HSE run on BaSr3Ti4O12 in P4/mmm finished: calculated SOC-corrected band gap = 3.29 eV [lab value: Ba0.25Sr0.75TiO3 (alloy, Pm-3m): band gap 3.4 eV (film, UV-vis spectrophotometry)]
r²SCAN run on Al5 Ca1 in P6/mmm finished: net magnetic moment μ = 0.00 Bohr magnetons per atom
r²SCAN run on Sb1 Te1 Y2 in P4/mmm finished: rigidity modulus = 39 GPa, modulus of elasticity in tension = 97 GPa
HSE run on In2 Si1 Te1 in I4̄2d finished: calculated minimum direct band gap = 1.10 eV
r²SCAN run on CaPtO3 in Cmcm finished: crystal density = 8.24 g/cc, energy above the convex hull of competing phases = -15 meV atom⁻¹, atomisation energy per atom = 5.03 eV per atom
Boltzmann equation in r2SCAN+rVV10 run on MgZnS2 in Pna21, temperature: 300 finished: average lattice thermal conductivity at 300 K from the Boltzmann transport equation with r2SCAN = 12.70 W m⁻¹ K⁻¹, smallest eigenvalue of the κL tensor at 300 K (r2SCAN-BTE) = 12.09 W m⁻¹ K⁻¹, lattice thermal conductivity anisotropy ratio κ_max/κ_min at 300 K (BTE, r2SCAN) = 1.11, r2SCAN+vdW average phonon linewidth-to-frequency ratio at 300 K = 1.1 %, relative coherence contribution to the lattice thermal conductivity at 300 K (dispersion-corrected r2SCAN) = 1.53 %
r²SCAN run on NbGe2 in P6222, (10-11) surface finished: WF = 4.56 eV
r²SCAN run on sodium ozonide in Imm2 finished: B0 = 30 GPa
Boltzmann equation in r2SCAN run on Fe2 O5 Sr3 in Immm (remark: without scattering by spins) finished: lattice thermal conductivity anisotropy ratio κ_max/κ_min at 300 K (BTE, r2SCAN) = 1.64, smallest eigenvalue of the κL tensor at 300 K (r2SCAN-BTE) = 3.85 W m⁻¹ K⁻¹, directionally averaged lattice contribution to the thermal conductivity at 300 K (DFT, r2SCAN) = 5 W m⁻¹ K⁻¹
r²SCAN run on germanium nitride in P31c finished: lattice thermal conductivity κa at 300 K from r2SCAN BTE calculations = 38.62 W m⁻¹ K⁻¹, κph(300 K) parallel to b from the Peierls–Boltzmann equation at the r²SCAN level = 38.62 W m⁻¹ K⁻¹, lattice thermal conductivity along the c axis at 300 K (BTE, r2SCAN) = 59.23 W m⁻¹ K⁻¹, phonon mean-free-path at a normalised accumulated thermal conductivity of 0.5 at 300 K (Peierls–Boltzmann equation, r²SCAN) = 347.7 nm, isotopically pure average lattice thermal conductivity at 300 K (r2SCAN, BTE) = 49.41 W m⁻¹ K⁻¹, four-phonon (4ph) share of scattering among the phonons responsible for heat transport at 300 K from the Peierls–Boltzmann equation in r2SCAN = 2.8 %
HSE run on Al2 Te6 Zn3 in R3 finished: calculated minimum direct band gap = 2.46 eV
Boltzmann equation in r2SCAN run on Sn8Te7Se in R3m, temperature: 300 (remark: without scattering by electrons) finished: average lattice thermal conductivity at 300 K from the Boltzmann transport equation with r2SCAN = 1.25 W m⁻¹ K⁻¹, smallest eigenvalue of the κL tensor at 300 K (r2SCAN-BTE) = 1.13 W m⁻¹ K⁻¹, lattice thermal conductivity anisotropy ratio κ_max/κ_min at 300 K (BTE, r2SCAN) = 1.16
r²SCAN run on Fe5 Ga2 Si1 in I4/mmm finished: ΔEf = -0.12 eV per atom
DD-r2SCANH with spin-orbit coupling run on double perovskite Ca₂AlTaO₆ finished: calculated bandgap energy = 6.91 eV
HSE06+D3 run on Bi1 Se1 Te1 in C2/m finished: Γ_4ph/Γ_total of heat-carrying modes (300 K, BTE, HSE06) = 9.5 %, HSE06 BTE mean free path Λ50 at 50% thermal conductivity accumulation at 300 K = 10.4 nm
r2SCAN+rVV10 run on orthorhombic barium orthosilicate in Pnma finished: rigidity modulus = 42 GPa, modulus of elasticity in tension = 108 GPa
r²SCAN run on Zr2SiN in P63/mmc finished: rigidity modulus = 88 GPa, modulus of elasticity in tension = 225 GPa
r²SCAN run on ThSiO4 in I41/amd finished: ΔEf = -3.63 eV per atom [lab value: formation enthalpy -2118 kJ/mol (by oxide melt solution calorimetry)]
r²SCAN run on Ca4 N4 Si1 in P2₁/c, (001)-oriented surface finished: VBM depth below vacuum = 2.02 eV
r²SCAN run on Ba1 Cu1 Ga1 in P6₃/mmc finished: mean atomic volume = 26.7 Å³/atom
r²SCAN run on Hg1 Se2 Y3 in Immm finished: B0 = 73 GPa
Boltzmann equation in r2SCAN+U, with Mg's mass set to 87.6 run on F6 Mg1 Ni2 in P3̄1m, temperature: 300, mass of: Mg, mass: 87.6 (remark: without scattering by spins) finished: Tr(κph)/3 at T = 300 K from the phonon Boltzmann equation at the r2SCAN+U level, with one atomic species assigned a different mass = 9.65 W m⁻¹ K⁻¹, phonon thermal conductivity κph in the best heat-conducting direction at 300 K with the mass of one atomic species altered (Boltzmann transport, r2SCAN with a Hubbard U correction) = 10.03 W m⁻¹ K⁻¹, r2SCAN+U BTE phonon thermal conductivity κph in the direction of poorest heat conduction at 300 K, with one element's atomic mass changed = 8.88 W m⁻¹ K⁻¹, ratio of κph in the most conductive direction to that in the least conductive at 300 K with one element assigned a different mass (BTE, r2SCAN with Hubbard U) = 1.13, average isotopically pure lattice thermal conductivity at 300 K (BTE, r2SCAN+U, atomic mass of one element modified) = 9.83 W m⁻¹ K⁻¹, r²SCAN+U phonon BTE thermal conductivity in the a direction at 300 K with a modified mass for one atomic species = 10.03 W m⁻¹ K⁻¹
HSE run on sinoite (disilicon dinitride oxide) finished: calculated minimum direct band gap = 6.68 eV
r2SCAN, from the optical spectrum run on Cu1 Ir2 Sc3 in P3̄m1 finished: Drude plasma energy ħω_p = 4.81 eV
Boltzmann equation in the hybrid HSE06+D3 run on Al2 Mg2 S5 in P3̄m1 finished: lattice thermal conductivity anisotropy ratio κ_max/κ_min at 300 K (BTE, HSE06) = 7.64, ratio of coherences' conductivity κC to total lattice thermal conductivity at 300 K (Boltzmann equation, HSE06) = 1.62 %, mean relative phonon linewidth at 300 K (BTE, HSE06) = 1.19 %, κL along the lowest-κ direction at 300 K (HSE06, BTE) = 2.20 W m⁻¹ K⁻¹, orientationally averaged κph at T = 300 K from the BTE with HSE06 force constants = 11.94 W m⁻¹ K⁻¹, κl,avg (HSE06, T = 300 K, grain size 20 nm) = 4.627 W m⁻¹ K⁻¹
a fit to the RPA's screening (on r2SCAN's bands) run on ordered Ga₀.₇₅Al₀.₂₅P in I4̄2m finished: inverse screening length = 1.24 Å⁻¹
HSE06 with spin-orbit coupling where it matters, averaged at 300 K, over all directions run on chalcopyrite BeSnAs₂ finished: average effective mass of holes with the HSE06 hybrid functional = 0.33 m₀
r2SCAN+rVV10 run on LiGaS2 in Pna21 finished: κL along the highest-κ direction at 300 K (r2SCAN, BTE) = 13.11 W m⁻¹ K⁻¹
r2SCAN+U, for one domain at 0 K run on lanthanum chromium borate in R32 finished: magnitude of the longitudinal piezoelectric coefficient d33 along c = 0.0 pC/N
r²SCAN run on Ni2 Sc3 Si3 in Cmcm finished: ΔEf = -0.90 eV per atom
r2SCAN+U run on SrMgCrF7 in P21/c, (10-2) surface finished: surface energy per unit area = 0.56 J/m^2
G0W0 from r2SCAN run on ScHf2Sn in Cmcm finished: excited-electron lifetime at 2 eV from one-shot GW = 4.9 fs, mean free path for inelastic scattering of 2 eV electrons at the G0W0 level = 0.9 nm, mean free path for inelastic scattering of 5 eV electrons at the G0W0 level = 0.3 nm, G0W0 hole lifetime at 2 eV = 4.0 fs, inelastic mean free path (IMFP) of 2 eV holes from G₀W₀ = 1.0 nm